Computed values

## trigonal Lu$_2$PbI$_2$ [P-3m1, #164]
optB86b-vdW results
E$_{form}$: -0.90 eV/atom

## ZnIn2Se3S [Amm2]
r2SCAN, averaged at 300 K results
average hole effective mass: 0.80 m_e

## tetragonal InRbTe$_2$ [I4/mcm, #140], carriers: electrons
PBEsol, with HSE06's band energies results
mobility of electrons along the most favourable axis, calculated with full matrix elements: 160 cm2/V·s
μ$_n$ in the basal plane of a hexagonal, trigonal or tetragonal structure: 130 cm2/V·s
electron mobility along the c axis: 160 cm2/V·s
electron weighted mobility μ$_w$ (mobility × DOS mass^(3/2)): 23 cm2/V·s
momentum relaxation time τ$_m$ of electrons: 25 fs
magnitude of the Seebeck coefficient at an electron concentration of 10¹⁸ cm⁻³ in that model: 330 μV K⁻¹

## orthorhombic RhMgH [Pmma, #51]
phonons alone in r2SCAN, at 300 K results
electron MFP at 300 K from r²SCAN: 14.9 nm

## tetragonal InTlTe$_2$ [I4/mcm, #140], temperature: 300, carriers: electrons, doping: 19
r2SCAN meta-GGA results
ε$_∞$ (AMSET input): 11.2

## orthorhombic AlTeI [Pnnm, #58]
r2SCAN+rVV10 results
CBM effective mass: 0.40 m_e

## orthorhombic SnGaSr$_2$ [Amm2, #38]
r2SCAN+rVV10 results
ω$_p$ (maximum over directions): 3.35 eV
plasma frequency anisotropy (ω$_p$,max − ω$_p$,min): 2.40 eV

## CuZn4PS3 [R3m]
r2SCAN meta-GGA results
E$_{form}$: -0.69 eV/atom

## monoclinic CuBaSbSe$_3$ [Cc, #9]
HSE06 hybrid DFT results
calculated bandgap: 1.50 eV

## Na2HfCl6 [P-31m]
r2SCAN+rVV10 results
highest Γ-point phonon frequency without LO–TO splitting: 335 cm-1
frequency of the most intense Raman mode in the 120–400 cm⁻¹ range: 157 cm-1
scattering efficiency S of the strongest band at Raman shifts from 120 to 400 cm⁻¹: 103.5 10⁻⁹ per cm and steradian
total Raman scattering efficiency in the 120–400 cm⁻¹ range (excluding LO modes): 253.8 10⁻⁹ per cm and steradian
Raman peak area ratio A(strongest, 120–400 cm⁻¹)/A(total above 50 cm⁻¹) for non-LO modes: 36 %

## tetragonal SrRa$_2$Cl$_6$ [I4/mmm, #139]
r2SCAN, of the electrons alone results
n$_{max}$ − n$_{min}$: 0.007
refractive index (RI): 1.665

## B2 KI
vdW-DF3-opt2 results
atomic volume: 37.6 A^3/atom
experiment: KI (Fm-3m): volume = 43.78 Å³/atom (diffraction)

## orthorhombic ScOI [Pmmn, #59]
rev-vdW-DF2 results
atomic volume: 23.0 A^3/atom

## hexagonal Al$_2$GaY$_5$Si$_7$ [P-6m2, #187]
linear response in r2SCAN results
λ$_e$-ph: 0.71

## hexagonal Au$_3$AcBa$_2$Si$_3$ [P6$_3$/mmc, #194]
r2SCAN+rVV10 results
ω$_p$ (maximum over directions): 4.70 eV
plasma frequency anisotropy (ω$_p$,max − ω$_p$,min): 4.11 eV

## Li3PtH3 [P4/mmm]
r2SCAN meta-GGA results
intrinsic (phonon-limited) resistivity along the easy transport direction at 300 K: 5.83 μΩ-cm
resistivity anisotropy ρ$_{max}$/ρ$_{min}$: 78.35
Ziman resistivity ρ$_e$-ph at T = 77 K (r²SCAN): 1.11 μΩ-cm
r2SCAN phonon-limited TCR at 300 K: 0.49 % per K
Drude relaxation time at 300 K (r2SCAN): 44.5 fs
r2SCAN plasma frequency: 3.56 eV

## hexagonal CaSO$_4$ [P6$_2$22, #180]
HSE06 hybrid DFT results
calculated bandgap: 7.60 eV

## cubic Tl$_2$SiF$_6$ [Fm-3m, #225]
r2SCAN+rVV10 results
modulus of rigidity: 7 GPa
Young's modulus: 18 GPa

## hexagonal Co$_3$LuB$_2$ [P6/mmm, #191]
r2SCAN meta-GGA results
ρ: 9.90 g/cc
energy relative to competing phases: 7 meV per atom
atomisation energy per atom: 5.59 eV/atom
electronic density of states at the Fermi level N(E$_F$): 0.35 per eV per atom

## Zn3WN4 [Pmn21]
r2SCAN meta-GGA results
conduction-band density of states effective mass: 1.38 m_e
effective electron mass m$_n$* in the direction of lowest mass: 1.00 m_e
heaviest principal electron mass: 1.46 m_e
energy separation to the next conduction band at the CBM: 0.29 eV
DOS effective mass m$_d$* for holes: 1.46 m_e
minimum eigenvalue of the hole effective-mass tensor: 1.29 m_e

## hexagonal Ru$_2$Th [P6$_3$/mmc, #194]
PET-MAD, harmonic, on a structure that the potential relaxed and DFT didn't results
lowest zone-center optical phonon frequency (MLIP, imaginary shown as negative): 20 cm-1
highest zone-centre mode wavenumber from an ML force field neglecting LO/TO splitting: 225 cm-1
lowest vibrational wavenumber among modes that double the unit cell (machine-learned force field, negative when imaginary): 18 cm-1
largest imaginary phonon frequency from a machine-learning potential (given as negative, 0 if none): 0 cm-1
phonon ω$_{max}$ (MLIP): 226 cm-1
mean phonon frequency ⟨ω⟩ (MLIP): 118 cm-1

## monoclinic In$_4$Se$_5$ [Pm, #6]
r2SCAN meta-GGA results
ρ: 4.96 g/cc
atomisation energy per atom: 3.05 eV/atom

## tetragonal Sn$_3$Sb$_2$Te$_3$ [P4/mmm, #123]
DFT (PBE) results
calculated bandgap: 0.00 eV

## AuBr2Cl [I4/mcm]
r2SCAN+rVV10 results
atomic volume: 29.6 A^3/atom

## orthorhombic AgMg$_2$Ca [Cmcm, #63], wavelength: 350, thickness: 10
DFT (PBEsol) results
b*: -5
CIE 1976 a,b chroma: 6
solar-weighted absorptance of a planar surface: 22 %
T$_{vis}$ (daylight, 10 nm thick film): 29 %
hyperbolic window width ΔE: 0.00 eV
reflectance difference between polarizations at 350 nm: 10 points

## orthorhombic ThNiCH [Pmmm, #47]
DFT (PBEsol) results
atomic volume: 12.4 A^3/atom

## monoclinic Ta$_2$O$_5$ [C2/m, #12]
r2SCAN meta-GGA results
ion-clamped dielectric constant: 4.70
frequency of the lowest-lying optical mode: 63 cm-1
top of the phonon spectrum at Γ with the LO–TO correction applied: 1008 cm-1
highest principal index of refraction: 2.34
largest principal Born effective charge of Ta: 8.97 e
experiment: Ta2O5 (phase not stated): electronic permittivity = 4.84 (from refractive index squared)

## alpha-GaGeTe
r2SCAN+rVV10 results
atomic volume: 27.7 A^3/atom

## ThSi2-type BaGe2 [I41/amd]
r2SCAN+rVV10, for the best-conducting or the mean polarisation results
remark: above a zero of ε1 at 0.60 eV that is too damped to count
lowest plasmon energy (best-conducting or mean polarization): 11.82 eV

## orthorhombic NiSrSi [Pnma, #62]
r2SCAN+rVV10 results
ρ: 4.46 g/cc
energy relative to competing phases: 18 meV per atom
atomisation energy per atom: 4.43 eV/atom
electronic density of states at the Fermi level N(E$_F$): 0.51 per eV per atom

## hexagonal HgKSb [P-6m2, #187]
r2SCAN+rVV10 results
E$_{form}$: -0.42 eV/atom

## AlVO4 [P2/c]
r2SCAN+rVV10 results
ρ: 4.34 g/cc
energy relative to competing phases: 32 meV per atom
atomisation energy per atom: 6.20 eV/atom